Formula; Space group; System; measured; Theory; Remark; Result
Al2B2P3Sb; R3m; -; -; HISS; -; calculated band gap 1.47 eV
ZrTe; P-6m2; uniaxially strained by +1.5% along [11-20]; unstrained ZrTe (P-6m2): volume 23.68 Å³/atom (diffraction); OFR2; -; average volume per atom 23.8 Å³ per atom
MoPd2; Cmcm; -; -; DFT (r2SCAN); -; "lattice parameter a 8.261 Å; cell parameter along the b axis 4.831 Å; unit cell dimension c 4.461 Å; calculated density 11.52 g/cm3; mean nearest-neighbour distance 2.736 Å"
GaAl2N3; I4/mmm; -; -; DFT (r2SCAN); -; "lattice parameter a 2.900 Å; unit cell dimension c 12.32 Å; calculated density 5.310 g/cm3; mean nearest-neighbour distance 2.021 Å; minimum first-shell coordination distance d_min of N 2.006 Å; largest N–ligand distance in the first coordination shell 2.088 Å"
Ti2V3Pd; R-3m; -; -; HSE12; -; average volume per atom 14.6 Å³ per atom
Hf3Rh; Fm-3m; -; -; DFT-PBEsol; doubtful: two programs disagree under PBEsol; electron-phonon coupling parameter 0.964
LaLuCN2O2; P3m1; -; -; SevenNet-l3i5 (machine-learned potential); -; "Hill-averaged shear modulus GH 27.96 GPa; Young's modulus E in the Hill approximation 77.51 GPa; elastic stiffness coefficient c11 153.4 GPa; elastic stiffness coefficient c12 83.80 GPa; elastic stiffness coefficient c13 86.92 GPa; elastic stiffness coefficient c33 211.4 GPa"
Rb2K3AgO2Te; Pmm2; -; -; DD-RSH-CAM; -; calculated band gap 3.78 eV
RbCoF6; R-3m; -; -; SCAN+rVV10; -; calculated band gap 0.00 eV
Ta2O5; C2/m; -; Ta2O5 (Pmmm): volume 12.73 Å³/atom (diffraction); DFT (r2SCAN); -; average volume per atom 17.5 Å³ per atom
MgIn2Ru3Ir3Sn3; Imm2; -; -; SevenNet-l3i5 (machine-learned potential); -; bulk modulus B0 150 GPa
MgZn3S2Te2; R3m; -; -; vdW-DF-cx; -; average volume per atom 24.8 Å³ per atom
La2Rh; R-3m; -; -; PET-OMat-S (machine-learned potential); -; average volume per atom 32.6 Å³ per atom
Y2HfC3; I4/mmm; -; -; revTPSS; -; formation enthalpy -0.42 eV per atom
Rb2Pb2STe2; C2/m; -; -; hybrid DFT (HSE06); -; calculated band gap 1.49 eV
AgGa2BiSe2; I-4m2; -; -; PET-MAD-S 1.6 (machine-learned potential); -; "elastic stiffness coefficient c44 23.26 GPa; isotropic Poisson ratio (VRH) 0.332; longitudinal wave speed cL in a polycrystal 3.422 km s⁻¹; transverse wave speed cT in a polycrystalline solid 1.716 km s⁻¹; θD from elastic constants 189.9 K"
PdIn; P6_3/mmc; -; -; WC; without LO-TO splitting; highest optical phonon frequency at Γ 187 1/cm
CuAlO2; R-3m; -; -; CAM-B3LYP; -; median optical transition energy 15.46 eV
SrCa3Cl4Br4; Cm; -; -; optB88-vdW; -; calculated band gap 4.83 eV
Ba2LaAgF8; I4/mmm; -; -; PET-MAD-S 1.6 (machine-learned potential); -; "Hill-averaged shear modulus GH 21.10 GPa; Young's modulus E in the Hill approximation 57.03 GPa; elastic stiffness coefficient c11 89.41 GPa; elastic stiffness coefficient c12 46.73 GPa; elastic stiffness coefficient c13 49.86 GPa; elastic stiffness coefficient c33 105.8 GPa"
MgCd2Zn2O5; R3m; +2% biaxial (10-10) strain at constant perpendicular cell length; -; DFT-PBEsol; -; "strain energy 8.929 meV/atom; mean in-plane normal stress in the tension-positive convention 5.135 GPa"
LaRh2Zn3; P6/mmm; uniaxially strained by -1% along [1-100]; -; DFT (r2SCAN); -; lowest Γ-point phonon frequency excluding acoustic modes (imaginary reported as negative) 86.22 1/cm
NbFe4Au; F-43m; -; -; PBEsol+DMFT; -; "largest local d moment surviving at long times in the paramagnet 1.416 Bohr magnetons; maximum equal-time d-shell moment 2.204 Bohr magnetons; m*/m_band 3.345"
NbV2; I4_1/amd; -; -; DFT (r2SCAN); -; mean density of states in a window of roughly ±0.4 eV centred on EF 1.307 states/eV per atom